PS3F [No. 7]
functional: PBEsol+D3(BJ)
hole effective mass (harmonic mean over directions): 1.442 m_e

Ge5C3 [No. 115]
functional: TPSS
reflectance at 589 nm: 34.65 %
n at 589 nm: 3.136
589 nm extinction coefficient: 1.444
n at 193 nm: 1.256
193 nm extinction coefficient: 2.801

IrO2 [Pa-3], at 20 GPa
functional: MS-PBEl
average volume per atom: 9 Å^3/atom
observed: IrO2 (P42/mnm) at ambient pressure: volume = 10.68 Å³/atom (diffraction)

Sr3ZnO4 [No. 38]
functional: evGW0@r2SCAN
calculated minimum direct band gap: 3.609 eV
median optical excitation energy: 9.673 eV

Cs2RbTl3I6 [No. 12]
functional: PBE0
calculated minimum direct band gap: 4.553 eV

C2H8FN4O4P [No. 9], -0.5% uniaxial strain along [001]
functional: rVV10
strain-induced change in total energy: 0.003 meV atom⁻¹
σ_uniaxial (tensile > 0): -0.108 GPa

NiCo4Ge2 [No. 166], -1.5% biaxial strain in the (0001) plane
functional: PBEsol+DMFT
max. long-lived d moment (PM state): 0.301 Bohr magnetons
max. instantaneous d moment: 1.416 Bohr magnetons
m*/m_band: 1.649

ZnCd7SeTe7 [No. 25]
functional: r²SCAN
hole effective mass (harmonic mean over directions): 0.215 m_e

Ba2CoPtN [P4/mmm], on the lattice of Ca2CoPtN
functional: PBEsol
remark: doubtful
largest single-site spin moment (m_max): 0.000 Bohr magnetons

Pb2MnGa2O6 [No. 166], at 5 GPa
functional: SCAN
average DOS within approximately ±0.4 eV of the Fermi level: 0.258 states/eV per atom
near-E_F spin polarization: 61.86 %
largest single-site spin moment (m_max): 4.157 Bohr magnetons

SbAlCl6 [No. 12]
functional: vdW-DF-C09
calculated minimum direct band gap: 2.849 eV

HfZr5C6 [No. 12]
functional: HSE06
remark: doubtful: it includes the strain energy of another functional's geometry
ΔE_f: -1.0 eV per atom

molybdenum monophosphide [No. 194], +2% biaxial strain in the (0001) plane, other dimensions held
functional: PET-OMat-S (machine-learned potential)
strain-induced change in total energy: 13.29 meV atom⁻¹
average in-plane normal stress (+ tensile, − compressive): 7.163 GPa

trimanganese silicide [No. 194], spins 120° order
functional: PBEsol
unit cell dimension a: 4.984 Å
cell length c: 4.085 Å
density: 7.292 g/cc
average nearest-neighbor distance: 2.472 Å
observed: Mn3Si (high temperature form): density = 6.6 g/cm³ (pycnometry)

SrCuNiP2 [No. 22], F222 order
functional: optPBE-vdW
average DOS within approximately ±0.4 eV of the Fermi level: 0.342 states/eV per atom

Mn2Ge [No. 194]
functional: LDA
remark: doubtful
average volume per atom: 12 Å^3/atom

MoW5Ir4Ni2 [No. 8], -2.4% biaxial strain in the (001) plane
functional: PET-OMAD-S (machine-learned potential)
average volume per atom: 14 Å^3/atom

C2H3P5O2 [No. 19]
functional: rVV10
K_0: 11 GPa

C4H10Te [No. 1]
functional: LDA
remark: doubtful: it includes the strain energy of another functional's geometry
ΔE_f: -0.2 eV per atom

ScFeBC [P4/nmm]
functional: MACE-MPA-0 (machine-learned potential)
remark: without LO-TO splitting
highest phonon wavenumber at q = 0 (without LO–TO splitting): 1017 cm-1

dinickel boride [No. 140], +1% uniaxial strain along [001], other dimensions held
functional: PET-OMAD-S (machine-learned potential)
strain-induced change in total energy: 1.003 meV atom⁻¹
σ_uniaxial (tensile > 0): 3.721 GPa

RuFe2ZnC [No. 123], at 15 GPa
functional: r²SCAN
calculated band gap E_g: 0.0 eV

MnScSb2 [P-3m1]
functional: AM05
average DOS within approximately ±0.2 eV of the Fermi level: 0.633 states/eV per atom
Fermi velocity averaged over the Fermi surface: 4.308 10⁵ m/s
near-E_F spin polarization: 22.77 %
largest single-site spin moment (m_max): 3.511 Bohr magnetons

CoPtPd2 [No. 119]
functional: PET-OMat-S (machine-learned potential)
average volume per atom: 14 Å^3/atom

caesium iodate [No. 160], -0.8% biaxial strain in the (0001) plane
functional: r²SCAN
remark: doubtful: two programs disagree under PBEsol
electron band mass: 0.60 m_e

Ru3PtNiAl5 [No. 99]
functional: r²SCAN
K_0: 207 GPa

Pr2Hf2O5S2 [I4/mmm]
functional: mBEEF
largest single-site spin moment (m_max): 1.910 Bohr magnetons

rhombohedral B13N2
functional: PBEsol
ΔE_f: -0.2 eV per atom

Ba3Mo2O9 [No. 166]
functional: evGW@r2SCAN
calculated band gap E_g: 4.2 eV

yttrium dodecaboride [No. 225]
functional: PBEsol
ΔE_f: -0.3 eV per atom

NbSeS [No. 156]
functional: LDA
remark: doubtful: it includes the strain energy of another functional's geometry
ΔE_f: -1.1 eV per atom

C3Cl3N3 [No. 15], at 4 GPa
functional: r2SCAN+D4
electron band mass: 2.23 m_e